1. VInO$_4$ [I4$_1$/a]: PET-OMAD-S+D3(BJ) (machine-learned potential) volume 10.7 Å³ per atom; vs measured: VInO4 (Cmcm): volume 13.53 Å³/atom (diffraction)
2. Ag$_3$Ni$_2$Sc$_3$ [P$\bar{6}$2m]: GGA-PBEsol volume 16.8 Å³ per atom
3. HfMg$_2$GeO$_6$ [R3], R3 atomic arrangement with 100% mixed pairs: HSE volume 10.3 Å³ per atom
4. Cu$_2$Sc$_3$Si$_4$ [C2/m]: GGA-PBEsol volume 15.6 Å³ per atom
5. MoTi$_2$Se$_2$Te$_4$ [P3m1]: rVV10 volume 26.3 Å³ per atom
6. GaZnMn$_4$N$_2$ [P$\bar{6}$m2]: r²SCAN volume 11.3 Å³ per atom
7. Mo$_3$VS$_7$Se [Cm], uniaxially strained by -1% along [001]: HSE06+D3(BJ) volume 16.5 Å³ per atom
8. MnPt7 [I4/mmm], +1.5% uniaxial strain along [110]: GGA-PBEsol volume 14.8 Å³ per atom
9. Ni$_9$CrSc$_2$ [P4/mmm], uniaxially strained by +1% along [001]: PET-OMat-S (machine-learned potential) volume 12.1 Å³ per atom
10. BaLuP2O8 [P-3m1]: r²SCAN volume 15.7 Å³ per atom
11. Ir$_2$RuGe [Fm$\bar{3}$m]: WC volume 14.4 Å³ per atom
12. Zr5CdPb3 [P63/mcm], +1% biaxial strain in the (0001) plane: MACE-MPA-0 (machine-learned potential) volume 23.4 Å³ per atom